First-principles data

Compound & Space group & Case & Functional & Cell volume per atom [Å³ per atom] & experimental value \\
\hline
Au₂Ti & I4/mmm, tetragonal & - & HSE06 & 17.0 & volume 16.74 Å³/atom (diffraction) \\
CsYSTe & R3m & - & r²SCAN & 34.1 & - \\
Cu3Au-type PbPt₃ & - & - & EAM (force field) & 18.8 & volume 16.71 Å³/atom (diffraction) \\
LaAlSeS & Pm & +1.6% biaxial strain in the (001) plane & HSE06 & 24.1 & - \\